With SCAN+rVV10, we obtain for KSmSe<sub>2</sub> [R-3m] (at a pressure of 1.5 GPa) an average volume per atom of 29 Å^3/atom.
With MS2, we obtain for CoBiS [Pmn2<sub>1</sub>] an electronic DOS in a window of about ±0.2 eV centered on the Fermi energy of 0.247 states/eV per atom.
Calculations on ordered Cd<sub>0.5</sub>Hg<sub>0.5</sub>Se [I-42d] with Stillinger-Weber (force field) yield an average volume per atom of 28 Å^3/atom.
Calculations on YCo<sub>3</sub>B<sub>2</sub> [P6/mmm] (at a pressure of 5 GPa) with WC yield an electronic DOS in a window of about ±0.2 eV centered on the Fermi energy of 0.519 states/eV per atom.
Calculations on LiCd<sub>2</sub>GaS<sub>4</sub> [I-42m] ((001) plane strained biaxially by +3%) with HSE yield a computed smallest valence-to-conduction band gap at the same k-point of 2.990 eV, a strain energy of 5.865 meV/atom and an average in-plane stress (tensile positive) of 1.343 GPa.
With M06-SX, we obtain for ordered Hg<sub>0.25</sub>Zn<sub>0.75</sub>Se<sub>0.75</sub>Te<sub>0.25</sub> [P3m1] a computed electronic band gap of 0.3 eV.
With GGA-PBEsol, we obtain for Sr2ScAuO6 [Fm-3m] (remark: doubtful) a directionally averaged hole effective mass (harmonic mean) of 2.136 m0.
Calculations on Cu2CoGeSe4 [I-42m] with vdW-DF-cx yield a highest spin moment of any atom of 1.993 μ_B.
With HSE, we obtain for B2 VRu (under uniaxial strain of +4.5% in the [111] direction) an average volume per atom of 13 Å^3/atom. When unstrained VRu (Pm-3m) is measured, the volume is 13.50 Å³/atom (diffraction).
Calculations on MnIr<sub>5</sub> [Cmmm] with r²SCAN yield an electronic DOS in a window of about ±0.2 eV centered on the Fermi energy of 0.804 states/eV per atom, a spin polarization P close to the Fermi level of 23.06 % and a highest spin moment of any atom of 3.474 μ_B.
With r²SCAN, we obtain for Zr3Mn2Pd [P4/mmm] (remark: without LO-TO splitting) a highest optical phonon frequency at Γ of 262 cm-1.
With HSE, we obtain for ordered CsSnBr<sub>1.25</sub>Cl<sub>1.75</sub> [Pm] a computed electronic band gap of 3.6 eV.
With HSE, we obtain for MgY<sub>3</sub>O [Pm-3m] (with the lattice vectors of MgSc<sub>3</sub>O) a lowest ω<sub>opt</sub>(Γ) (< 0 if imaginary) of 130.2 cm-1.
Calculations on TiCu<sub>3</sub> [P4/mmm] with GGA-PBEsol (remark: without LO-TO splitting) yield a highest optical phonon frequency at Γ of 268 cm-1.
With HSE, we obtain for Ga<sub>2</sub>SiS [I-42d] a ΔE<sub>f</sub> of -0.3 eV atom⁻¹.
With HSE, we obtain for CsCaScF<sub>6</sub> [P-6] a ΔE<sub>f</sub> of -3.7 eV atom⁻¹.
Calculations on ordered Ga<sub>0.25</sub>Al<sub>0.75</sub>N [R3m] (at a pressure of 8 GPa) with PET-OMAD-S (machine-learned potential) yield an average volume per atom of 10 Å^3/atom.
Calculations on NaLiSrSiO<sub>4</sub> [I-4] (under biaxial strain of -3% in the (001) plane, other dimensions fixed) with r2SCAN+D4 yield a static dielectric constant of 8.
Calculations on β-Ag<sub>2</sub>CdI<sub>4</sub> [I-42m] with WC yield a computed smallest valence-to-conduction band gap at the same k-point of 1.694 eV.
With optB88-vdW, we obtain for AgAl<sub>2</sub>AsSe<sub>2</sub> [I-4m2] a computed electronic band gap of 0.8 eV.
With PET-OMat-S (machine-learned potential), we obtain for BaBeSbH [P3m1] a ΔE<sub>f</sub> of -0.6 eV atom⁻¹.
Calculations on CrB-type NbB (shear strain of +3% between the [001] and [010] directions) with optB86b-vdW yield a computed electronic band gap of 0.0 eV. Measurements on unstrained NbB (Cmcm) find a band gap of 0 eV (a metal, no gap).
With RS-DDH, we obtain for ordered In<sub>0.25</sub>Ga<sub>0.25</sub>Al<sub>0.5</sub>N [R-3m] ((0001) plane strained biaxially by +2%) a computed electronic band gap of 3.1 eV.
Calculations on hexagonal diamond Si [P6<sub>3</sub>/mmc] (under uniaxial strain of -0.5% in the [0001] direction) with modified Tersoff (force field) yield a lowest ω<sub>opt</sub>(Γ) (< 0 if imaginary) of 182.2 cm-1.